Task: estimate the HSE06 result for PrRbO2 [R-3m].
Answer: calculated band gap 0.00 eV

Q: What does HSE06 give for V4N [Pm-3m]?
A: The calculated band gap is 0.00 eV.

Task: estimate the HSE12s result for Au2LaSbAs [P4/nmm] (lattice fixed to that of LaPd2SbAs).
Answer: calculated band gap 0.00 eV

In experiments on AgScO2 (R-3m), the optical gap is 3.8 eV (powder, diffuse reflectance).
Q: What does MS-PBEl give for AgScO2 [P3m1]?
A: The calculated band gap is 1.88 eV.

Task: estimate the HSE06+D3 result for C7H8N4S [P21] ((001) in-plane biaxial strain of -1%).
Answer: calculated band gap 3.66 eV

In the lab, FeSi (P213) shows a band gap of 0.06 eV (electrical transport).
Task: estimate the r²SCAN result for iron monosilicide [P63/mmc] (wurtzite starting geometry).
Answer: calculated band gap 0.00 eV

Task: estimate the DSH result for CH3N3O2Se [P-1] (under 8 GPa).
Answer: calculated band gap 6.47 eV

In experiments on CuInTe2 (I-42d), the band gap is 0.95 eV.
Q: What does r²SCAN give for copper indium ditelluride [I-42d]?
A: The calculated band gap is 0.44 eV.